First-principles data

La2RuAg (space group P21/m, monoclinic)
functional: r2SCAN
near-Fermi-level density of states (DOS, window half-width ≈ 0.4 eV): 0.575 states/eV per atom
maximum zone-centre phonon frequency ω_max of the modelled cell: 145.4 cm^-1

AgIn2AsS2 (space group I-4m2, tetragonal)
functional: SevenNet-0 (machine-learned potential)
lowest zone-centre optic mode frequency (negative when imaginary): 32.12 cm^-1

Y2CuAl (space group Fm-3m, cubic)
functional: WC
lowest zone-centre optic mode frequency (negative when imaginary): 63.40 cm^-1

LiYSTe (space group P3m1, trigonal)
functional: HISS
lowest zone-centre optic mode frequency (negative when imaginary): 102.5 cm^-1

LiZnP (space group F-43m)
functional: LDA
bulk modulus: 77 GPa

Co2Ni3Ag (space group P4/mmm, tetragonal), +1.5% biaxial strain in the (001) plane, other dimensions held
functional: EAM (force field)
lowest zone-centre optic mode frequency (negative when imaginary): 69.78 cm^-1

CaMg5N2Bi2 (space group I4/mmm, tetragonal)
functional: r2SCAN
speed of sound (shear waves, polycrystal): 3.273 km/s
Debye temperature from elastic constants: 410.3 K

Ta5W2 (space group R-3m, rhombohedral)
functional: r2SCAN
electrical resistivity at 300 K: 14 μΩ cm

SiO2 (space group Pnma)
functional: PET-OMat-S (machine-learned potential)
V/N: 12 A^3/atom
measured: SiO2 (P3121): volume = 12.58 Å³/atom (diffraction)

Mg2CuGaSe4 (space group I-42m, tetragonal), +0.8% uniaxial strain along [110]
functional: PBEsol
lowest zone-centre optic mode frequency (negative when imaginary): 62.11 cm^-1

ZrP2O6F2 (space group P-3m1, trigonal), +2% biaxial strain in the (0001) plane
functional: r2SCAN+D3(BJ)
theoretical energy band gap: 4.6 eV

PtAuAg2 (space group P4mm, tetragonal)
functional: MS0
near-Fermi-level density of states (DOS, window half-width ≈ 0.2 eV): 0.363 states/eV per atom
Fermi velocity averaged over the Fermi surface: 8.908 10⁵ m/s

LuNa2GaS4 (space group I-4, tetragonal)
functional: r2SCAN
mass per unit volume: 3.369 g cm⁻³
mean distance to the closest neighbouring atom: 2.444 Å
unit cell dimension a: 6.383 Å
unit cell dimension c: 10.14 Å
mean bond length between the Na site and its 4 nearest neighbours: 2.793 Å

Ga4Al3NP6 (space group R3m, rhombohedral)
functional: r2SCAN
unit cell dimension a: 3.763 Å
unit cell dimension c: 64.79 Å
mass per unit volume: 3.510 g cm⁻³
mean distance to the closest neighbouring atom: 2.268 Å

ZrAlZn (space group I4mm)
functional: PBEsol
bulk modulus: 104 GPa

CuNiO2 (space group C2/m)
functional: OFR2
theoretical energy band gap: 0.0 eV
measured: CuNiO2 (phase not stated): band gap = 2.4 eV (sol-gel film on p-Si)

Sc3CuAl2 (space group P4/mmm, tetragonal)
functional: r2SCAN
near-Fermi-level density of states (DOS, window half-width ≈ 0.2 eV): 0.574 states/eV per atom

GaAlTeSSe (space group P1, triclinic)
functional: r2SCAN+D3(BJ)
theoretical energy band gap: 1.2 eV

Li2CdBr4 (space group P-42m)
functional: r2SCAN+D3(BJ)-ATM
remark: without LO-TO splitting
highest optical phonon frequency at Γ: 343 cm^-1

TiAlC2 (space group P4/mmm, tetragonal)
functional: SevenNet-0 (machine-learned potential)
remark: without LO-TO splitting
highest optical phonon frequency at Γ: 739 cm^-1

MgTiTeO6 (space group P312, trigonal)
functional: PBEsol
V/N: 11 A^3/atom

Sr2Mn2OSe2F2 (space group I4/mmm, tetragonal), at 12 GPa
functional: r2SCAN
remark: without LO-TO splitting
highest optical phonon frequency at Γ: 508 cm^-1

LaIr2GeSi (space group I4mm, tetragonal)
functional: r2SCAN
V/N: 18 A^3/atom

ZrTaFe2 (space group P4/mmm, tetragonal)
functional: r2SCAN+SOC
near-Fermi-level density of states (DOS, window half-width ≈ 0.2 eV): 0.703 states/eV per atom
largest on-site spin moment: 1.479 μB
maximum absolute m_orb over all atomic sites: 0.031 μB

chalcopyrite AgFeSe2
functional: PBEsol
remark: without LO-TO splitting
highest optical phonon frequency at Γ: 277 cm^-1

ordered In0.75Ga0.25Sb (space group P-43m, cubic)
functional: PBEsol
remark: without LO-TO splitting
highest optical phonon frequency at Γ: 193 cm^-1

SrCaCdAsSb (space group Cmc21), +2% uniaxial strain along [100], other dimensions held
functional: M11
theoretical energy band gap: 5.2 eV

Sc2CoPt3Ag2 (space group Fmmm)
functional: LDA
remark: doubtful: it includes the strain energy of another functional's geometry
alloy formation enthalpy from the P4/mmm parent compounds ScPt2Ag and ScCo2Ag: 4.314 meV atom⁻¹

beta-Ga2O3 (space group C2/m), -4.5% biaxial strain in the (001) plane, other dimensions held
functional: r2SCAN
strain energy per atom: 59.47 meV atom⁻¹
average in-plane normal stress (+ tensile, − compressive): -20.73 GPa

KLi2As (space group Pmmn, orthorhombic)
functional: PBEsol
V/N: 23 A^3/atom

Ca2HgO3 (space group R-3m, rhombohedral)
functional: mTASK
electron effective mass m*: 1.14 mₑ

W2GaC (space group P63/mmc, hexagonal)
functional: LDA
theoretical energy band gap: 0.0 eV